Computed values

According to PBEsol, NiCu$_{2}$Zn [Fm$\bar{3}$m] has a volume of 11.5 Å^3/atom. Measurements on NiCu2Zn (P4/mmm) find a volume of 12.01 Å³/atom (diffraction). According to PBEsol, Y$_{2}$AgF$_{8}$ [C2/m] (constrained to the La$_{2}$AgF$_{8}$ lattice) has a wavenumber of the lowest-lying optical phonon at the Brillouin zone centre (negative if imaginary) of 53.76 cm-1. At the r2SCAN+D3(BJ)-ATM level, ZnTe ([001], [110] shear strain component = +3%) (remark: without LO-TO splitting) shows a maximum zone-center phonon frequency (no LO-TO splitting) of 183 cm-1. In the lab, unstrained ZnTe (zinc blende, F-43m) shows a highest zone-centre phonon of 177 cm⁻¹ (single crystal, 300 K, off-resonance Raman). According to r2SCAN, Y$_{2}$InCu$_{3}$O$_{6}$ [C2/m] (under 12 GPa) has a volume of 13.6 Å^3/atom. According to GAM, Ru$_{2}$PdSi$_{2}$ [P4/mbm] has a calculated VBM–CBM gap of 0.00 eV. According to PBEsol, BeMn3O6 [R3] has a single-crystal elastic constant C44 of 67.58 GPa, a max. atomic spin moment m$_{s}$ of 3.352 Bohr magnetons, an isotropic Poisson ratio (VRH) of 0.207, a longitudinal sound speed in the polycrystalline material of 6.984 km/s, a transverse wave speed c$_{T}$ in a polycrystalline solid of 4.245 km/s and a θ$_{D}$^el of 671.9 K. At the PBEsol level, BeHg4Se5 [I-4] (-1% biaxial strain in the (001) plane) shows a wavenumber of the lowest-lying optical phonon at the Brillouin zone centre (negative if imaginary) of 26.40 cm-1. According to HISS+SOC, Ga$_{7}$P$_{3}$As$_{3}$Sb [R3m] has a calculated VBM–CBM gap of 0.61 eV.